First-principles data

Formula  Symmetry  System  observed  Theory  V/N [Å³/atom]
Sn2SiC  P3m1  uniaxial strain ε = -1% along [0001]  -  PET-OMat-S (machine-learned potential)  21.9
V2Au  P-1  -  -  r²SCAN  14.6
Nb4WC2N3  P-6m2  -  -  mBEEF  10.7
WMn2Pt  P4/mmm  -  -  optB88-vdW  13.4
YRhPb  P4/nmm  -  -  r²SCAN+SOC  23.1
antiperovskite Mn3SnN  Pm-3m  -  -  GGA-PBEsol  11.1
Ga4N3As  P3m1  -3% uniaxial strain along [1-100]  -  GGA-PBEsol  13.5
K4Na4SOSe2  I4mm  -  -  GGA-PBEsol  25.2
fluorite-type AuIn2  -  (110) biaxial strain, ε = +1%  unstrained AuIn2 (Fm-3m): volume 22.91 Å³/atom (diffraction)  r²SCAN  23.9
BaSr3Si8  R32  -  -  r²SCAN  23.9
Y3ScO6  R-3  -  -  HSE  14.0
InAl2NP2  I-4m2  -  -  r²SCAN  17.8
MgCdSTe  P3m1  -  -  optPBE-vdW  30.0
BaPbI  R-3m  +2% uniaxial strain along [11-20]  -  r²SCAN+D3(BJ)  44.0
V2O5 (divanadium pentoxide)  P-1  pressurized to 12 GPa  V2O5 (Pmmn) at ambient pressure: volume 12.65 Å³/atom (diffraction)  SevenNet-0 (machine-learned potential)  11.4
Cu2La2Sb2N  I4/mmm  -  -  r²SCAN+D3(BJ)  22.3
As2SSe2  R-3m  (0001) biaxial strain, ε = +3%  -  HSE06+D3(BJ)  21.3
Sr2Ag  Pnnm  -  -  r²SCAN  43.6
CaPdNiP2  F222  -  -  r²SCAN  15.4
PtAg2Cu4  I4/mmm  -  -  vdW-DF-cx  15.1
Ba2SrS3  Immm  -  -  PET-MAD-S 1.6 (machine-learned potential)  31.3
Sn3Te4  R-3m  -  -  rVV10  33.7
MoP  Cmcm  -  MoP (P-6m2): volume 14.35 Å³/atom (diffraction)  GGA-PBEsol  13.7
Rb2NaInCl4  P2/m  -  -  DFT-LDA  29.0
In2GaSb3  P3m1  -  -  r²SCAN  33.1
MgZn5Se4Te2  P31m  -  -  GGA-PBEsol  24.8
half-Heusler ErPtBi  -  -  -  r²SCAN  24.8
ReTiB2  Amm2  -  -  PET-OMat-S (machine-learned potential)  10.1
ordered Cd0.75Hg0.25S0.25Te0.75  P3m1  -  -  PET-OMat-S+D3(BJ) (machine-learned potential)  32.3
ordered Ba0.5Sr0.5GaGe  P4mm  -  -  r²SCAN+SOC  27.5
MgAsO3  R-3  -  -  r²SCAN  10.5
ordered ZnSe0.2S0.6Te0.2  Cm  -  -  Stillinger-Weber (force field)  22.3